DFT results

According to LDA, GaAl3As4 [I-42m] has a computed min. direct gap of 1.502 eV. In the lab, Ga0.25Al0.75As (alloy, F-43m) shows a smallest direct gap of 2.42 eV (300 K, Schottky barrier photoresponse). According to HSE06, ordered Ge0.5Si0.5C [P-4m2] (under 8 GPa pressure) has a computed min. direct gap of 2.674 eV. According to PBEsol, ordered AlP0.2Sb0.8 [R3m] (under 1.5 GPa pressure) has a computed min. direct gap of 0.288 eV. At the HSE06 level, CsGaS2-mC16 shows a computed min. direct gap of 4.344 eV. At the r²SCAN level, CdInPSe [R3m] (-1.5% uniaxial strain along [0001]) shows a computed min. direct gap of 0.935 eV. According to HSE06, ordered Ba0.5Sr0.5Sc2S2Se2 [C222] (under 4 GPa pressure) has a computed min. direct gap of 3.097 eV. At the LDA level, ScAl4P5 [I-4] (fixed ScAl4As5 cell) shows a computed min. direct gap of 1.895 eV. At the HSE12s level, half-Heusler HfIrAs [F-43m] shows a computed min. direct gap of 0.416 eV and a hole conductivity effective mass (directional harmonic mean) of 0.156 m0. At the HSE06 level, In2AlN3 [P3m1] (uniaxially strained by -1.5% along [0001], zero transverse strain) shows a computed min. direct gap of 1.470 eV. At the PBEsol level, LiZrNO [P-6m2] shows a computed min. direct gap of 1.580 eV. At the HSE06 level, RbMgInBr6 [P312] (fixed RbCdInBr6 cell) shows a computed min. direct gap of 3.993 eV. According to AM05, scheelite-type BaMoO4 [I41/a] (+1.5% biaxial strain in the (001) plane, other dimensions held) has a computed min. direct gap of 4.090 eV. When unstrained BaMoO4 (I41/a) is measured, the band gap is 4.43 eV (Urbach fit of absorption edge). At the DD-RSH-CAM level, Ba2BiTaO6 [C2/m] shows a computed min. direct gap of 4.310 eV. Experimentally, Ba2BiTaO6 (R-3) has a band gap of 3.2 eV (film, 40 nm, optical absorption). According to HSE06, Sr3Zn3BiAs2H3 [R3] (under 2.5 GPa pressure) has a computed min. direct gap of 1.934 eV. At the HSE06 level, AlN [P42/mnm] (+2% biaxial strain in (110), no Poisson relaxation) shows a computed min. direct gap of 4.930 eV. In the lab, AlN (F-43m) shows a smallest direct gap of 5.93 eV (film, spectroscopic ellipsometry). According to HSE06, W4Se5Te3 [P3m1] (+2% uniaxial strain along [1-100]) has a computed min. direct gap of 0.729 eV. At the r²SCAN level, Ba2Ca2SiGeTe8 [Pm] shows a computed min. direct gap of 1.002 eV. According to mBJ, zinc blende Si0.5Ge0.5 (biaxially strained by +3.6% in the (111) plane) has a computed min. direct gap of 1.430 eV. At the HSE06 level, MgBeZn4Se6 [P3m1] shows a computed min. direct gap of 2.748 eV. According to evGW0@r2SCAN, Ag2Te [Cmcm] has a computed min. direct gap of 0.981 eV. At the r²SCAN level, CsH2SI [Pmma] shows a computed min. direct gap of 4.303 eV. According to r2SCAN+rVV10, Ra4BiP3H4 [R3m] has a computed min. direct gap of 0.875 eV. According to vdW-DF-cx, AlGaSnI6 [R3] (+0.5% [1-100] uniaxial strain) has a computed min. direct gap of 2.114 eV. At the PBEsol level, Y2Sc3AgSe8 [R3m] shows a computed min. direct gap of 1.272 eV. At the r²SCAN level, Cs2AuBr [Cmcm] (fixed Cs2AuCl cell) shows a computed min. direct gap of 0.993 eV. According to evGW0@PBEsol, Rb2Mg2PSb [P4mm] has a computed min. direct gap of 2.101 eV. At the TASK level, GeBi2Te4 [R-3m] (-2.4% [1-100] uniaxial strain) shows a computed min. direct gap of 1.042 eV. As measured, unstrained GeBi2Te4 (R-3m) has a band gap of 0.2 eV (0 K). At the HSE06 level, AuCuGa2Se4 [I-4] shows a computed min. direct gap of 0.881 eV and a hole conductivity effective mass (directional harmonic mean) of 0.242 m0. According to PBEsol, KTaF6 [R-3m] (fixed TlTaF6 cell) has a computed min. direct gap of 6.391 eV. According to SOGGA, ordered Cd0.25Mg0.75S0.75Se0.25 [R3m] has a computed min. direct gap of 2.142 eV. At the HSE06 level, YWN3 [Pm] (biaxially strained by +1.2% in the (001) plane) shows a computed min. direct gap of 1.640 eV. According to DSH, MgIn2S4 [I-42m] has a computed min. direct gap of 3.479 eV.